Computed values

compound	symmetry	system	experiment	theory	remark	result
Pt2 S2 Se1 Te1	P2<sub>1</sub>/m	under an applied pressure of 0.5 GPa	-	r2SCAN+D3(BJ)	-	unit cell dimension a 5.219 Å; lattice parameter b 3.714 Å; lattice constant c 12.84 Å; D<sub>calc</sub> 8.820 g/cc; mean distance to the closest neighbouring atom 2.455 Å; shortest Te–neighbor distance in the first coordination shell 2.620 Å
Al2 Ga2 N3 P1	Cm	-	-	r2SCAN	-	unit cell dimension a 12.30 Å; lattice parameter b 3.317 Å; lattice constant c 5.738 Å; D<sub>calc</sub> 4.259 g/cc; mean distance to the closest neighbouring atom 1.979 Å; lattice parameter β (conventional cell) 117.4 °
La1 O3 Y1	R-3	under an applied pressure of 3 GPa	-	HSE06	-	unit cell dimension a 5.935 Å; lattice constant c 15.30 Å; D<sub>calc</sub> 5.886 g/cc; mean distance to the closest neighbouring atom 2.258 Å; shortest O–neighbor distance in the first coordination shell 2.236 Å; first-shell O bond distance (max.) 2.511 Å
Pt3 Se6 Te2 Zr1	P3m1	-	-	r2SCAN+rVV10	-	unit cell dimension a 3.824 Å; lattice constant c 22.18 Å; D<sub>calc</sub> 8.313 g/cc; mean distance to the closest neighbouring atom 2.603 Å
Ag1 Al5 Cu2 Ni2	C2/m	+2.4% (010) biaxial strain	-	r2SCAN	-	unit cell dimension a 12.40 Å; lattice parameter b 3.977 Å; lattice constant c 6.977 Å; D<sub>calc</sub> 5.615 g/cc; mean distance to the closest neighbouring atom 2.480 Å; shortest Ni–neighbor distance in the first coordination shell 2.424 Å
P1 Pt5 Sc1	P4/mmm	-	-	r2SCAN	-	unit cell dimension a 3.964 Å; lattice constant c 6.922 Å; D<sub>calc</sub> 16.05 g/cc; mean distance to the closest neighbouring atom 2.550 Å
Pd1 Pt1 Se1 Te3	P3m1	-	-	PBEsol	-	unit cell dimension a 3.983 Å; lattice constant c 9.974 Å; D<sub>calc</sub> 9.251 g/cc; mean distance to the closest neighbouring atom 2.649 Å
S2 Sc2 Se1	Immm	-	-	r2SCAN	-	unit cell dimension a 3.767 Å; lattice parameter b 5.120 Å; lattice constant c 11.87 Å; D<sub>calc</sub> 3.381 g/cc; mean distance to the closest neighbouring atom 2.594 Å
Mo1 N6 W5	P3m1	-1% (0001) biaxial strain	-	r2SCAN	-	unit cell dimension a 2.877 Å; lattice constant c 19.31 Å; D<sub>calc</sub> 13.19 g/cc; mean distance to the closest neighbouring atom 1.994 Å; shortest N–neighbor distance in the first coordination shell 1.977 Å; first-shell N bond distance (max.) 2.070 Å
CsMnVF6	P312	-	-	r2SCAN	-	unit cell dimension a 5.517 Å; lattice constant c 6.380 Å; D<sub>calc</sub> 3.483 g/cc; mean distance to the closest neighbouring atom 2.087 Å
beta-Li<sub>3</sub>TaO<sub>4</sub>	C2/c	-2% uniaxial strain parallel to [100]	Li3TaO4 (C2/c): a = 8.508, b = 8.516, c = 9.338 Å (diffraction, on the paper's own axes)	HSE06	-	unit cell dimension a 8.324 Å; lattice parameter b 8.555 Å; lattice constant c 9.298 Å; D<sub>calc</sub> 5.957 g/cc; mean distance to the closest neighbouring atom 1.970 Å; shortest Li–neighbor distance in the first coordination shell 2.020 Å
Ca1 Ga1 Ir1 Sn1	Cmc2<sub>1</sub>	-	-	r2SCAN	-	unit cell dimension a 4.274 Å; lattice parameter b 10.61 Å; lattice constant c 7.283 Å; D<sub>calc</sub> 8.462 g/cc; mean distance to the closest neighbouring atom 2.722 Å; shortest Ga–neighbor distance in the first coordination shell 2.609 Å
Cr3 Cs1 K2 Te6	C2/m	ferromagnetic	-	r2SCAN	-	unit cell dimension a 7.234 Å; lattice parameter b 12.53 Å; lattice constant c 8.549 Å; D<sub>calc</sub> 5.062 g/cc; mean distance to the closest neighbouring atom 2.975 Å; lattice parameter β (conventional cell) 106.4 °
Mo3 W4	R-3m	-1.2% (0001) biaxial strain	-	r2SCAN	-	unit cell dimension a 4.418 Å; lattice constant c 19.37 Å; D<sub>calc</sub> 15.57 g/cc; mean distance to the closest neighbouring atom 2.711 Å; shortest Mo–neighbor distance in the first coordination shell 2.710 Å; first-shell Mo bond distance (max.) 2.770 Å
Cr1 Pb1 Rh2	I4/mmm	+1% (001) biaxial strain	-	r2SCAN	-	unit cell dimension a 4.208 Å; lattice constant c 7.261 Å; D<sub>calc</sub> 12.01 g/cc; mean distance to the closest neighbouring atom 2.779 Å; shortest Cr–neighbor distance in the first coordination shell 2.779 Å; first-shell Cr bond distance (max.) 2.976 Å
S1 Se1 Sn1	Ima2	Ima2 ordering, 57% unlike pairs	-	r2SCAN+D3(BJ)	-	unit cell dimension a 6.540 Å; lattice parameter b 9.106 Å; lattice constant c 6.285 Å; D<sub>calc</sub> 4.077 g/cc; mean distance to the closest neighbouring atom 2.466 Å
B6 La1 Y2	R-3m	-	-	r2SCAN	-	unit cell dimension a 5.793 Å; lattice constant c 12.00 Å; D<sub>calc</sub> 5.449 g/cc; mean distance to the closest neighbouring atom 2.137 Å; shortest Y–neighbor distance in the first coordination shell 2.752 Å; first-shell Y bond distance (max.) 2.777 Å
Co1 Cu1 Ni2 Pt4	P4mm	-	-	PBEsol	-	unit cell dimension a 2.690 Å; lattice constant c 14.35 Å; D<sub>calc</sub> 16.32 g/cc; mean distance to the closest neighbouring atom 2.603 Å
MoPtSe3Te	Cm	at 1.5 GPa	-	r2SCAN+rVV10	-	unit cell dimension a 13.39 Å; lattice parameter b 3.573 Å; lattice constant c 6.124 Å; D<sub>calc</sub> 8.343 g/cc; mean distance to the closest neighbouring atom 2.516 Å; average distance from the Mo site to its 8 nearest neighbors 2.706 Å
Ag1 Bi2 Hf1 Te4	P2/m	under an applied pressure of 2 GPa	-	PBEsol	-	unit cell dimension a 6.993 Å; lattice parameter b 4.691 Å; D<sub>calc</sub> 9.123 g/cc; mean distance to the closest neighbouring atom 2.936 Å; average distance from the Hf site to its 6 nearest neighbors 2.920 Å
In3 La2 S6 Y1	C2/m	+2.25% (010) biaxial strain	-	HSE06	-	unit cell dimension a 7.367 Å; lattice parameter b 12.30 Å; lattice constant c 8.011 Å; D<sub>calc</sub> 4.343 g/cc; mean distance to the closest neighbouring atom 2.908 Å; shortest S–neighbor distance in the first coordination shell 2.761 Å
Al1 Cr1 Hf1 Ru1	F-43m	+0.8% (111) biaxial strain	-	r2SCAN	-	unit cell dimension a 6.303 Å; D<sub>calc</sub> 9.510 g/cc; mean distance to the closest neighbouring atom 2.704 Å; shortest Ru–neighbor distance in the first coordination shell 2.700 Å; first-shell Ru bond distance (max.) 2.739 Å; relative change in the (111) interplanar spacing -0.406 %
Mo3 O16 W1 Zr2	P1	+0.5% (001) biaxial strain	-	r2SCAN	-	unit cell dimension a 7.026 Å; lattice parameter b 7.032 Å; lattice constant c 7.491 Å; D<sub>calc</sub> 5.224 g/cc; mean distance to the closest neighbouring atom 1.835 Å; shortest W–neighbor distance in the first coordination shell 1.717 Å
AgTlVF6	F-43m	-4.5% biaxial strain in the (111) plane	-	r2SCAN	-	unit cell dimension a 8.476 Å; D<sub>calc</sub> 5.254 g/cc; mean distance to the closest neighbouring atom 2.027 Å; shortest V–neighbor distance in the first coordination shell 1.842 Å; first-shell V bond distance (max.) 1.865 Å; relative change in the (111) interplanar spacing 7.334 %
CH<sub>6</sub>BF<sub>4</sub>N<sub>3</sub>	R3m	under an applied pressure of 2 GPa	CH6BF4N3 (R3m) at ambient pressure: a = 7.452, c = 9.105 Å (diffraction)	HSE06+D3	doubtful: the pseudopotential, basis or grid may have caused an error	unit cell dimension a 7.285 Å; lattice constant c 7.987 Å; D<sub>calc</sub> 1.993 g/cc; volume change -8.878 %
Ag1 F1 Ra1 S1	P4/nmm	-	-	r2SCAN	-	unit cell dimension a 4.336 Å; lattice constant c 9.523 Å; D<sub>calc</sub> 7.141 g/cc; mean distance to the closest neighbouring atom 2.701 Å
Ag1 Bi8 Cu3 Pt4	P-3m1	-	-	r2SCAN	-	unit cell dimension a 8.840 Å; lattice constant c 5.413 Å; D<sub>calc</sub> 12.47 g/cc; mean distance to the closest neighbouring atom 2.770 Å
Au1 Co1 Cu2 In8	I4/mmm	-	-	r2SCAN	doubtful: the k-mesh, or the interpolation on it, may be too coarse	unit cell dimension a 6.380 Å; lattice constant c 12.46 Å
Au1 Ga1 Zr1	P-6m2	-	-	PBEsol	-	unit cell dimension a 4.329 Å; lattice constant c 6.676 Å; D<sub>calc</sub> 10.97 g/cc; mean distance to the closest neighbouring atom 2.656 Å
As3 Ga3 In2 Sb2	R3m	+1.5% uniaxial strain parallel to [0001]	-	r2SCAN	-	unit cell dimension a 4.252 Å; lattice constant c 53.27 Å; D<sub>calc</sub> 5.418 g/cc; mean distance to the closest neighbouring atom 2.573 Å; shortest Sb–neighbor distance in the first coordination shell 2.635 Å; first-shell Sb bond distance (max.) 2.828 Å
In4 Ni3 Pd1 Sr4	Pm	-2% (010) biaxial strain	-	r2SCAN	-	unit cell dimension a 7.377 Å; lattice parameter b 4.615 Å; lattice constant c 8.212 Å; D<sub>calc</sub> 6.489 g/cc; mean distance to the closest neighbouring atom 2.818 Å; shortest In–neighbor distance in the first coordination shell 2.637 Å
Co3Ag2Cu2	Cm	at 15 GPa	-	PBEsol	-	unit cell dimension a 10.89 Å; lattice parameter b 2.558 Å; lattice constant c 6.202 Å; D<sub>calc</sub> 10.60 g/cc; mean distance to the closest neighbouring atom 2.437 Å; shortest Cu–neighbor distance in the first coordination shell 2.389 Å